Calculated properties

Compound  Symmetry  Functional  Volume [Å³ per atom]  lab value
CuCF6  P21  r2SCAN+rVV10  12.2  -
TiCu4As2P2  P2/m  r2SCAN+rVV10  15.7  -
pyrite-type ruthenium ditelluride  -  r2SCAN meta-GGA  22.3  volume = 21.75 Å³/atom (diffraction)
Zr2Se5  P21/m  r2SCAN+rVV10  23.7  -